Computed values

According to perturbation theory (r2SCAN+U), Ag3Cu5O4 in C2/m (temperature: 600, bands: hse06, carriers: electrons, doping: 19) has an ion-clamped dielectric constant passed to AMSET of 6.9.

At the DFT-PBEsol level, SrCu2Ga(10-14) in R-3m shows a surface energy of 0.95 J m-2.

In experiments on HfGeTe4 (orthorhombic, Cmc21), the density is 7.35 g/cm³ (113 K, X-ray density). At the rev-vdW-DF2 level, HfGeTe4 in Cm shows a calculated density of 6.51 g/cc and an E_compound − E_competing phases of 25 meV atom⁻¹.

According to r2SCAN+rVV10, CsAsS(110) in C2/m has a surface energy of 0.16 J m-2.

At the DFT-HSE06 level, Cs6PtBi2 in R-3m shows a theoretical band-gap energy of 0.00 eV.

According to r2SCAN+U, NiCr2O7 (nickel dichromate) in P-1 (remark: the magnetic order is undecided) has a maximum local magnetic moment of 1.67 μB, a saturation magnetic polarisation Js of 0.00 T and a magnetic energy difference ΔE = E_other − EFM (lowest-energy other order) of 0.0 meV per magnetic atom.

At the r2SCAN+rVV10 level, ordered Mg0.8Cd0.2Sb2 in I41 (temperature: 300) shows a phonon thermal conductivity along the c axis at 300 K from r2SCAN Boltzmann transport calculations of 2.57 W m-1 K-1.

At the ensemble Monte Carlo (on r2SCAN's valleys corrected by HSE06) level, PbSn3O8 in C222 (bands: hse06, direction: fastest, kelvin: 300, field: 300, length: 50) shows a peak drift velocity vp of electrons of 2.63 10⁷ cm/s, an electric field to reach 90% of the maximum electron drift velocity of 210 kV/cm, an electron drift velocity vd at E = 300 kV/cm of 2.63 10⁷ cm/s, an average carrier energy for electrons under a 300 kV/cm applied field of 0.478 eV, an average electron velocity over the first 50 nm at 300 kV/cm of 2.69 10⁷ cm/s and an electron mobility parallel to the electric field (Monte Carlo) of 410 cm²/(V s).

At the r2SCAN+U level, NiPd3O4 in Pmna shows a bulk elastic modulus of 174 GPa.

According to GLLB-SC, SrPtH4 in C2/c has a theoretical energy gap at the GLLB-SC level of 4.34 eV.

According to Boltzmann equation in PET-MAD, on a structure that the potential relaxed and DFT didn't, LaMg2NbN4 in P3121 (temperature: 300) has a coherence fraction κC/κL at 300 K (MLIP, BTE) of 19.39 %, a fractional four-phonon scattering rate Γ4/Γ_tot of heat-carrying phonons at 300 K from the Boltzmann transport equation (BTE) using an ML interatomic potential of 5.1 %, a thermal-conductivity-weighted median phonon mean free path at 300 K from the BTE with a machine-learning interatomic potential of 28.6 nm, a κph(300 K) along a from Boltzmann transport with a machine-learned force field of 2.17 W m-1 K-1, a b-axis lattice thermal conductivity at 300 K (machine-learned interatomic potential, phonon BTE) of 2.17 W m-1 K-1 and a c-axis lattice thermal conductivity at 300 K from the Boltzmann transport equation with a machine-learned potential of 2.91 W m-1 K-1.

According to DFT-r2SCAN, ScGeAsO6 in P312 has a bulk elastic modulus of 199 GPa.

According to Boltzmann equation in PET-MAD, on a structure that the potential relaxed and DFT didn't, Al2Ge3O9 in P2/m (temperature: 300) has a Tr(κL)/3 at 300 K (BTE, ML interatomic potential) of 16.12 W m-1 K-1, a κph at 300 K along the most thermally conductive direction, from the BTE using a machine learning potential (MLP) of 29.43 W m-1 K-1, a phonon thermal conductivity κph in the direction where it is lowest, from the Boltzmann equation with an ML potential at 300 K of 7.06 W m-1 K-1, a max-to-min anisotropy ratio of the phonon thermal conductivity at 300 K from BTE calculations with a machine-learned force field of 4.17, a mean phonon thermal conductivity κph at 300 K for isotopically pure material (Boltzmann transport, machine-learned force field) of 16.48 W m-1 K-1 and a mean ratio of phonon linewidth to phonon frequency at 300 K from the Boltzmann equation with MLIP force constants of 1.25 %.

At the Boltzmann equation in r2SCAN+rVV10, with Cs's mass set to 39 level, Cs2Cd3Te4 in Ibam (temperature: 300, mass of: Cs, mass: 39.0) shows an off-diagonal share of the phonon thermal conductivity at 300 K from r2SCAN Boltzmann transport with one atomic species assigned a different mass of 17.00 %, a four-phonon scattering fraction for heat-carrying modes at 300 K from the Boltzmann transport equation with r2SCAN and an altered atomic mass for one element of 11.0 %, a mean free path above which phonons carry half of the heat at 300 K (Boltzmann transport equation, r²SCAN, altered mass for one element) of 17.3 nm, a BTE-calculated LTC along the a axis at 300 K using r2SCAN with one element assigned a different mass of 0.66 W m-1 K-1, a κl,b (300 K, BTE, r2SCAN, mass substitution on one element) of 0.72 W m-1 K-1 and a κph ∥ c (300 K, phonon BTE, DFT-r2SCAN, modified mass for one element) of 0.48 W m-1 K-1.

According to DFT-r2SCAN, Ca3Al2Ge3O12 in C2 has a net magnetization of 0.00 Bohr magnetons per atom.

Experimentally, SnTe (Fm-3m) has a band gap of 0.2 eV. At the DFT-HSE06 level, SnTe (tin(II) telluride) in P63mc (remark: without spin-orbit coupling) shows a theoretical band-gap energy of 0.13 eV.